Computed values

At the r²SCAN level, W2As3 (space group C2/m, No. 12) shows a formation energy of -0.04 eV/atom.
According to GGA-PBEsol, the (001) surface of BaCaPd3PtTl2In2 (space group Pm) has a surface energy of 0.76 J/m^2.
At the r²SCAN+rVV10 level, the (100) facet of Sc2VO5 (space group Cmc2_1, No. 36) shows a surface energy of 1.05 J/m^2.
At the r²SCAN+rVV10 level, the (10-14) facet of BaSrO2 (space group R-3m, No. 166) shows a surface energy of 0.61 J/m^2.
At the HSE level, sodium orthotantalate (space group C2/m, No. 12) shows a calculated smallest direct gap of 6.36 eV.
According to r²SCAN+rVV10, the (010) facet of OsSbSe (space group P2_1/c, No. 14) has an ionization potential of 4.96 eV.
At the r²SCAN+D4 level, Bi2MoO5Cl2 (space group C2/m, No. 12) shows a V/N of 17.0 Å^3/atom.
According to r²SCAN, Ba2Ti5O9 (space group P4/mmm, No. 123) has a rigidity modulus of 93 GPa and a Young's modulus of 239 GPa.
According to r²SCAN, Ac2Al9 (space group I4/mmm, No. 139) has an rms group velocity of electrons at the Fermi energy of 5.52 10⁵ m/s, an unscreened plasma frequency along a of 4.59 eV, a Drude plasma frequency for E ∥ b of 4.59 eV and a c-axis plasma frequency of 1.94 eV.
At the HSE level, Ag2SnSe2S (space group Cmc21) shows a calculated electronic band gap of 0.82 eV.
According to r²SCAN, Ru8Cu (space group P-3m1, No. 164) has a calculated electronic band gap of 0.00 eV.
At the r²SCAN+rVV10 level, Ca4GeSe5 (space group P2_1/m, No. 11) shows a crystal density of 4.12 g/cc and a cohesion energy of 4.53 eV/atom.
At the r²SCAN level, Ta8Ni33Te8 (space group P4mm, No. 99) shows a formation energy of -0.28 eV/atom.
According to LDA, MgHf7C4N4 (space group R3m) has a net magnetization of 0.00 Bohr magnetons per atom.
According to r²SCAN, ScMgSbTe (space group P4/mmm) has a rigidity modulus of 36 GPa and a Young's modulus of 90 GPa.
According to r²SCAN, BeAlCrO4 (space group P4_122, No. 91) has a formation energy of -2.85 eV/atom.
At the r²SCAN, from the Fermi surface level, Co3GaGe2 (space group P6/mmm) shows an average plasma frequency of 3.19 eV.
Experiment gives Cu2CdSiS4 (Pmn21) a volume of 19.24 Å³/atom (diffraction). According to r²SCAN, Cu2CdSiS4 (space group Pc, No. 7) has a V/N of 19.2 Å^3/atom.
At the r²SCAN level, the (100) facet of YPt4Cu6Au2 (space group Immm, No. 71) shows a surface energy of 1.53 J/m^2.
According to HSEsol, Cu5AuGa2Al4O12 (space group P2/m, No. 10) has a calculated electronic band gap of 2.99 eV.
At the HSE level, Mg2PdTe2 (space group I-42d) shows a calculated smallest direct gap of 0.60 eV and a calculated Eg (with SOC) of 0.47 eV.
At the r²SCAN+rVV10 level, Cs3Ta14W8Sn2Sb4 (space group C2/m) shows a K0 of 52 GPa.
According to r²SCAN+rVV10, the (211) facet of Ba10Ga4O (space group I222, No. 23) has a surface energy of 0.35 J/m^2.
According to a learned potential (on structures that it relaxed and DFT didn't), Mg11Al6Ti6O32 (space group C2/m, No. 12) (ion: Cu, by: interstitial, directions: 1) has a MLFF-predicted migration energy Em of Cu_i along the easiest route of 3.21 eV.
According to r²SCAN+rVV10, LiCd2AlS4 (space group P2_1, No. 4) has a formation energy of -1.07 eV/atom.
According to r²SCAN, W2P (space group P2_1/m, No. 11) has a crystal density of 14.86 g/cc, an energy above the convex hull of competing phases of 51 meV atom⁻¹, a cohesion energy of 6.67 eV/atom and an electronic density of states at the Fermi level N(EF) of 0.45 per eV per atom.
According to GGA-PBEsol, In2Ti2O7 (space group Fd-3m, No. 227) has a K0 of 195 GPa.
According to r²SCAN+rVV10, GaClF2 (space group C2/m, No. 12) has a crystal density of 3.71 g/cc, an energy above the convex hull of competing phases of 46 meV atom⁻¹ and a cohesion energy of 3.90 eV/atom.
At the r²SCAN level, LiSrAs (space group P-6m2, No. 187) shows a K0 of 42 GPa.
At the GGA-PBEsol level, chromium monosilicide (space group P4/nmm, No. 129) shows a K0 of 227 GPa.
According to r²SCAN, MgBe2Te3 (space group Cmc2_1, No. 36) has a formation energy of -0.63 eV/atom.
According to HSE, Ba4Pt2HfTiO12 (space group R-3m, No. 166) has a calculated Eg (with SOC) of 2.86 eV.